Computed values

With TPSS, we obtain for a (010) slab of BiSbSeTe2 in Cm, no. 8 (film 4.3 angstroms in thickness) (remark: doubtful: it includes the strain energy of another functional's geometry) a surface energy γ of 0.17 J m⁻². Calculations on a (110) slab of Al2Cu in Immm, no. 71 (film 6.8 angstroms in thickness) with DFT (PBE) yield an E_vac − E_F of 4.13 eV. In the lab, NbN (phase not stated) shows a work function of 3.92 eV. With DFT (PBE), we obtain for a (11-20) slab of WC-type niobium(III) nitride (film 10.3 angstroms in thickness) an E_vac − E_F of 4.05 eV. Measurements on bulk HfSe2 (P-3m1) find a band gap of 1.1 eV. Calculations on a sheet of 1T-HfSe2 in P-3m1 (2 layers) with DFT-LDA yield a theoretical band-gap energy of 0.37 eV.